Formula  Space group  System  Method  Remark  Cell volume per atom [Å³/atom]  measured
cubic B₃InN₄  P4̄3m  +1% equibiaxial strain in (111)  SevenNet-0 (machine-learned potential)  -  8.3  -
rhombohedral ClH₂Lu  R3̄m  -  r2SCAN+rVV10  -  13.3  -
rhombohedral GaTeY₂  R3̄m  -  WC  -  26.4  -
TiVNb2N2  Imm2  -  PET-OMAD-S (machine-learned potential)  -  12.4  -
tetragonal CsRbSe  P4₂/mmc  -  PET-OMat-S (machine-learned potential)  -  48.3  -
cubic La₆LuO₂Sc  Fm3̄m  +0.5% equibiaxial strain in (001)  r²SCAN  -  27.4  -
hexagonal FeInO₃  -  external pressure of 3 GPa  MACE-MPA-0 (machine-learned potential)  not the ground state  12.2  FeInO3 (P63/mmc) at ambient pressure: volume 11.67 Å³/atom (296 K, diffraction)
1T-hafnium(IV) sulfide  P3̄m1  ε_[11̄00] = +2%, uniaxial  r2SCAN+D3(BJ)  -  22.5  -
2H-stannic sulfide  P3̄m1  ε_[112̄0] = +0.8%, uniaxial  rev-vdW-DF2  -  23.1  -
cubic C₃NTi₄  Pm3̄m  -  r²SCAN  -  9.9  -
monoclinic AlBeInS₂Se₂  C2  -  MACE-MPA-0 (machine-learned potential)  -  23.2  -
trigonal PbSiSn₂  P3m1  -  HSE03  -  32.5  -
rhombohedral AuSr  R3̄m  -  GGA-PBEsol  -  34.6  AuSr (P21/m): volume 29.10 Å³/atom (diffraction)
orthorhombic AuCaRbS₂  Cmme  -  MACE-MPA-0 (machine-learned potential)  -  31.1  -
trigonal ordered Zr₀.₅Ti₀.₂₅Hf₀.₂₅N  P3m1  -  DFT-LDA  -  10.9  -
tetragonal LaRhScSi₂  I4̄m2  -  r²SCAN  -  19.6  -
rhombohedral GeInTe₃  R3̄  -  PET-OMAD-S+D3(BJ) (machine-learned potential)  -  28.2  -
trigonal ordered Ga₀.₆₂₅Al₀.₃₇₅As  P3m1  -  DFT-LDA  -  22.2  -
hexagonal Ge₂Hf₆Ni  P6̄2m  ε_[0001] = +1%, uniaxial  DFT-LDA  -  18.0  -
tetragonal CrV₅  P4/mmm  -  HISS  -  12.5  -
trigonal ordered Cd₀.₇₅Hg₀.₂₅Se₀.₅Te₀.₅  P3m1  -  vdW-DF2  -  36.2  -
orthorhombic Ge₃NiPd₂Ti₃  Amm2  ε_[100] = +1.5%, uniaxial  r²SCAN  -  15.0  -
Ba3ZrSn2O9  P-3m1  -  PET-MAD-S 1.6 (machine-learned potential)  -  14.4  -
tetragonal AgCa₂Y  P4mm  -  WC  -  30.9  -